First-principles data

RbHgBiBr6 (11-20) surface (space group P312), film thickness 3.7 Å by LDA (remark: doubtful: it includes the strain energy of another functional's geometry) → surface energy σ 0.27 J/m²
barium triselenide (space group Cmcm) by r2SCAN+D4 → calculated electronic band gap 0.38 eV; vs expt.: BaSe3 (P-421m): band gap = 1.6 eV (powder, optical absorption edge)
SrZn2Al2, (100) surface slab, thickness ≈ 8 Å, indices referred to the ordered cell by PBEsol (remark: doubtful) → density of states within about 0.2 eV of the Fermi energy 0.468 states/eV per atom
LaIrSiN (space group P4/nmm), Pb substituting for Ir, 1 in 8 by PET-MAD-S 1.6 (machine-learned potential) → ΔE_sub 5.08 eV
Rb3CoH6 (space group Fm-3m), neutral Va_Co, relative to the pure elements, supercell of 40 atoms by PBEsol → energy of formation 3.64 eV
LaCu2BiO2Te2 (space group P4mm), neutral O vacancy, 32-atom cell, from the pure elements by HSE06 (remark: doubtful: it includes the strain energy of another functional's geometry) → energy of formation 4.00 eV
ZrMoSi (001) surface (space group Pnma), film thickness 12.3 Å by HSE06 → density of states within about 0.2 eV of the Fermi energy 0.459 states/eV per atom
germanium(II) sulfide (space group P21/m) by rSCAN → calculated largest energy gap near the Fermi level 0.603 eV, calculated energy of the lowest unoccupied state relative to the highest occupied state 0.603 eV; vs expt.: GeS (Pnma): band gap = 1.65 eV